Sc5SiSe5 (No. 12) by r²SCAN+rVV10 → V/N 21.7 Å³ per atom
Ti6Ru7Al (No. 148) by r2SCAN → V/N 14.2 Å³ per atom
PaOI3 (No. 12) by r²SCAN+rVV10 → V/N 36.6 Å³ per atom
Cu57S8 (No. 99) by r²SCAN+rVV10 → V/N 12.7 Å³ per atom
Sc3As (No. 63) by r2SCAN → V/N 21.0 Å³ per atom
MgTiN2 (P4/mmm) by r2SCAN → V/N 9.6 Å³ per atom
Ba2Pt3Ag6Cd8 (No. 166) by r²SCAN-L → V/N 21.9 Å³ per atom
Sr3IrO6 (No. 14) by r2SCAN → V/N 14.7 Å³ per atom
NbCu3Pb10 (I4/m) by r2SCAN → V/N 25.2 Å³ per atom
scandium(III) telluride (Sc2Te3) (No. 166) by r²SCANh → V/N 31.1 Å³ per atom [lab value: Sc2Te3 (Fddd): volume = 29.41 Å³/atom (298 K, diffraction)]
ScTiN2 (I41/amd) by r2SCAN → V/N 10.3 Å³ per atom
Al4BiSb3 (No. 121) by r2SCAN → V/N 30.1 Å³ per atom
ScCu4Au (No. 216) by r2SCAN → V/N 13.8 Å³ per atom
Sc4Hf2C5 (No. 12) by PBEsol → V/N 13.8 Å³ per atom
W23Sn3Bi3 (No. 99) by r²SCAN+rVV10 → V/N 18.8 Å³ per atom
ZrGaAl2 (No. 123) by PBEsol → V/N 16.8 Å³ per atom
K3LiMg4Te4Cl4 (No. 215) by r²SCAN+rVV10 → V/N 30.7 Å³ per atom
MgZrBr3 (C2/m) by r2SCAN → V/N 29.0 Å³ per atom
Fe-microcline (KFeSi3O8) by r²SCAN+U → V/N 14.6 Å³ per atom
MoGaGe (No. 43) by r2SCAN → V/N 15.1 Å³ per atom
Zr3Ti3Mo4Te3Se7S10 (No. 143) by r²SCAN+rVV10 → V/N 22.8 Å³ per atom
Mg2N (No. 186) by r²SCAN+rVV10 → V/N 15.4 Å³ per atom
TlCo2O4 (P21/m) by r2SCAN → V/N 12.5 Å³ per atom
Co3Si4O10(OH)2 (No. 2) by r²SCAN+U+rVV10 → V/N 10.7 Å³ per atom